- GaZn$_2$AgS$_2$Se$_2$ in Cm, No. 8: LMBJ computed band gap 1.42 eV
- Ir$_3$FeNb$_2$ in Cmmm, No. 65: r2SCAN computed band gap 0.00 eV
- Sc$_6$AsN$_5$ in P31m, No. 157, biaxially strained by +1% in the (0001) plane: SOGGA computed band gap 1.79 eV
- GaAlAu$_2$S$_4$ in I222, No. 23: LDA computed band gap 0.72 eV
- rutile-type zirconium dioxide: WC computed band gap 3.60 eV [lab value: ZrO2 (phase not stated): band gap 5.7 eV (approximate)]
- ZnNi$_3$La$_2$Sb$_4$ in P$\bar{4}$m2, No. 115, uniaxial strain ε = -1% along [110]: BLYP computed band gap 0.00 eV
- CaTiP2O8 in C2/m: HSE06 computed band gap 4.15 eV
- 4H-Ge in P63/mmc, +4.5% shear strain between [11-20] and [1-100]: r2SCANh computed band gap 0.46 eV
- osmium disulfide in Pnnm, No. 58: LDA computed band gap 0.15 eV [lab value: OsS2 (pyrite, Pa-3): optical gap 2.0 eV (polycrystal)]
- AuAlS2 in P42/m: HSE06 computed band gap 4.52 eV
- PbSnZnSe3 in P3m1: HSE06 computed band gap 1.15 eV
- Lu2CuN3 in Immm: r2SCAN computed band gap 0.00 eV
- Cd$_2$Mg$_2$S$_3$Se in Amm2, No. 38: HSE06 computed band gap 2.66 eV
- GeSe3 in P21/m: r2SCAN+rVV10 (remark: doubtful: the gap is so narrow that the bands may be crossed or inverted) computed band gap 0.04 eV [lab value: GeSe3 (amorphous): optical gap 2.12 eV (film, evaporated, annealed at 250 C, Tauc plot)]
- Al$_2$Mg$_6$Sr in P4/mmm, No. 123, biaxially strained by +1.5% in the (001) plane: HSE06 computed band gap 0.00 eV
- TiY$_3$N in Pm$\bar{3}$m, No. 221: r2SCAN+SOC computed band gap 0.00 eV
- Mo4IrRhCu2 in P4/mmm, -1.5% biaxial strain in the (001) plane: HSE06 computed band gap 0.00 eV
- GaAlCa$_2$N$_2$ in I$\bar{4}$m2, No. 119: HSE06 computed band gap 0.00 eV
- ZnCdRb$_2$F$_6$ in Fm$\bar{3}$m, No. 225: PBEsol computed band gap 3.22 eV
- ZrRh4Ga3 in R-3m, -1% biaxial strain in the (0001) plane: WC computed band gap 0.00 eV
- molybdenum disulphide in P$\bar{6}$m2, No. 187, biaxially strained by +3% in the (0001) plane: HSE06+D3 computed band gap 1.03 eV
- Mo$_5$Ti$_3$ in Im$\bar{3}$m, No. 229, at the lattice parameters of V$_3$Mo$_5$: r2SCAN+rVV10 computed band gap 0.00 eV
- As$_7$PS$_{12}$ in Pm, No. 6, at the lattice parameters of Sb$_7$PS$_{12}$: HSE06+D3 computed band gap 1.47 eV
- Bi$_2$AgPSe$_2$ in I$\bar{4}$m2, No. 119: r2SCAN computed band gap 0.00 eV
- ZnCdSr$_2$O$_2$S$_2$ in P3m1, No. 156: PBEsol computed band gap 2.04 eV
- Cd5Zn3S7Te in Cm: CAM-B3LYP computed band gap 4.62 eV
- AlNiBa$_2$ in R3m, No. 160: HSE06 computed band gap 0.00 eV
- Ca$_3$SiO in Imma, No. 74, ε = +2% along [100], all other strain components zero: LDA computed band gap 0.00 eV [lab value: unstrained Ca3SiO (Imma): band gap 0.87 eV (powder, diffuse reflectance)]
- NiIr$_3$Si$_2$ in P$\bar{4}$m2, No. 115: r2SCAN-L computed band gap 0.00 eV
- ZnIr$_3$V$_2$ in P4/mmm, No. 123, at the lattice parameters of V$_2$Au$_3$Zn: PBEsol computed band gap 0.00 eV
- SiTe2 in Pa-3: r2SCAN computed band gap 0.00 eV
- Sr$_2$Se$_3$ in P$\bar{1}$, No. 2: HSE06 computed band gap 1.94 eV